Formula & Symmetry & Case & Method & Remark & Result & experiment \\
\hline
Pb5S4Se & I4/m, tetragonal & - & PBEsol & - & volume per atom 26.2 Å³/atom & - \\
CdMnPbF6 & P312, trigonal & - & BEEF-vdW & - & average electron effective mass 0.68 mₑ & - \\
SrCuMnGe2 & F222 & I-4m2 order & PET-OMat-S (machine-learned potential) & - & volume per atom 19.5 Å³/atom & - \\
Ga4AuSb & R-3m, rhombohedral & same cell size and shape as AuSn4Sb & HSE06 & - & density of electronic states g(E) within roughly 0.2 eV on either side of the Fermi level 0.432 states/eV per atom & - \\
KAg2PCl6 & R3 & +1% biaxial strain in the (0001) plane & r2SCAN & - & average electron effective mass 1.71 mₑ & - \\
HfPdPtAl & F-43m & - & HSE06 & without LO-TO splitting & highest-frequency Γ mode without LO–TO splitting 232 cm-1 & - \\
CaMgYTaO6 & F-43m & - & r2SCAN & - & orientationally averaged effective hole mass (harmonic average) 1.119 mₑ & - \\
Nb3Fe2Cu & P4/mmm & on the lattice of Hf3Fe2Cu & MS-PBEl & - & net spin moment 0.40 μ_B/atom & - \\
SnHgCu2S4 & I-4, tetragonal & - & r2SCAN & doubtful: it includes the strain energy of another functional's geometry & E_f -0.38 eV/atom & - \\
CsCl-type GaRu & - & (001) biaxial strain, ε = -0.75% & r2SCAN & - & volume per atom 13.4 Å³/atom & unstrained GaRu (Pm-3m): volume = 13.64 Å³/atom (diffraction) \\
GaS & R-3m, rhombohedral & - & HSE06+D3 & - & volume per atom 22.1 Å³/atom & GaS (P63/mmc): volume = 21.57 Å³/atom (diffraction) \\
Al5In3PAs7 & Pm, monoclinic & - & MACE-MPA-0 (machine-learned potential) & - & lowest ω_opt(Γ) (< 0 if imaginary) 40.93 cm-1 & - \\